Compound	Space group	Case	measured	Method	Remark	Result
C<sub>3</sub>S<sub>8</sub>	P-1	pressure: 1.5 GPa	-	PET-OMat-S+D3(BJ) (machine-learned potential)	without LO-TO splitting	highest Γ-point phonon frequency 1386 1/cm
B2SbAs	P-4m2	-	-	HSE06	-	Θ<sub>D</sub> (elastic) 574.5 K
C<sub>14</sub>H<sub>14</sub>N<sub>4</sub>O<sub>6</sub>	P-1	pressure: 0.5 GPa	C14H14N4O6 (P-1) at ambient pressure: volume 9.08 Å³/atom (100 K, diffraction)	rVV10	-	volume 8.6 Å³/atom
Ag4Sn	R-3m	-	-	r2SCAN	without LO-TO splitting	highest Γ-point phonon frequency 160 1/cm
Fe<sub>3</sub>Ir<sub>2</sub>PdNi<sub>6</sub>	Pmm2	+2.4% (001) biaxial strain	-	N12	-	computed E<sub>gap</sub> 0.00 eV
ordered LiAl<sub>0.5</sub>Ga<sub>0.5</sub>SeTe	P1	-	-	PBEsol	-	volume 26.1 Å³/atom
Ga<sub>3</sub>B<sub>3</sub>As<sub>4</sub>Bi<sub>2</sub>	P3m1	-	-	PET-OMAD-S (machine-learned potential)	-	formation enthalpy 0.19 eV/atom
K<sub>3</sub>BAs<sub>2</sub>	C2/c	-	-	rSCAN	-	computed minimum vertical band gap 2.064 eV
C<sub>26</sub>H<sub>16</sub>Te<sub>2</sub>	P2/c	-	-	r2SCAN+D3(BJ)	-	mean distance d<sub>avg</sub> of the 2 nearest atoms from the Te site 2.083 angstrom
MgCdZnSe<sub>3</sub>	Imm2	-	-	r2SCAN	-	lowest ω<sub>opt</sub>(Γ) (< 0 if imaginary) 47.33 1/cm
Sc<sub>4</sub>AsS<sub>4</sub>	C2/m	-	-	r2SCAN	-	formation enthalpy -2.11 eV/atom
Ta<sub>2</sub>CrZn	P4/mmm	-	-	SCAN	-	N(E) within ~0.2 eV of E<sub>F</sub> 0.338 states/eV per atom; avg. Fermi velocity v<sub>F</sub> 3.534 10⁵ m/s
MoPt<sub>2</sub>	Immm	-	volume 14.77 Å³/atom (diffraction)	HSE12s	-	volume 14.8 Å³/atom
Rh<sub>3</sub>Ni<sub>3</sub>Ru<sub>2</sub>Al<sub>8</sub>	P4/mmm	P4/mmm ordering, 50% unlike pairs	-	HSE03+SOC	-	computed E<sub>gap</sub> 0.00 eV
LiAlHf<sub>2</sub>O<sub>6</sub>	Pmm2	-	-	revTPSS	-	computed minimum vertical band gap 2.781 eV
PdZn	Pmmn	-	-	PBEsol	-	N(E) within ~0.2 eV of E<sub>F</sub> 0.323 states/eV per atom; avg. Fermi velocity v<sub>F</sub> 8.403 10⁵ m/s; Voigt–Reuss–Hill shear modulus 33.54 GPa; E<sub>VRH</sub> 93.63 GPa; Poisson's ratio (Hill) 0.396; longitudinal sound speed in the polycrystalline material 4.376 km/s
NaLiRaSnSe<sub>4</sub>	I-4	-	-	M06-2X	-	computed minimum vertical band gap 5.241 eV
Sr<sub>3</sub>TaN<sub>3</sub>	Cmcm	-	-	vdW-DF2	-	formation enthalpy -1.16 eV/atom
C2ClNO	P-1	at 1 GPa	-	MGGAC	-	m<sub>e</sub>* 3.57 m_e
TiNbV<sub>2</sub>N<sub>4</sub>	P4/mmm	-	-	PET-OMat-S (machine-learned potential)	-	elastic stiffness constant C<sub>44</sub> 98.83 GPa; Poisson's ratio (Hill) 0.285; longitudinal sound speed in the polycrystalline material 8.512 km/s; polycrystalline transverse sound velocity 4.668 km/s; Θ<sub>D</sub> (elastic) 727.0 K
RhCo<sub>2</sub>Ru<sub>2</sub>Al<sub>5</sub>	P4/mmm	-	-	HSE06	without LO-TO splitting	highest Γ-point phonon frequency 427 1/cm
CoPd<sub>4</sub>In	Cmmm	with the lattice vectors of AuPd<sub>4</sub>In	-	PBEsol	-	longitudinal sound speed in the polycrystalline material 4.128 km/s; polycrystalline transverse sound velocity 1.989 km/s; Θ<sub>D</sub> (elastic) 265.9 K
CS<sub>14</sub>	R-3m	pressure: 1.5 GPa	-	DD-r2SCANH	-	computed minimum vertical band gap 3.944 eV
CuBiO<sub>2</sub>	P2<sub>1</sub>/m	-	-	GW (G₀W₀@PBE)	-	computed E<sub>gap</sub> 1.14 eV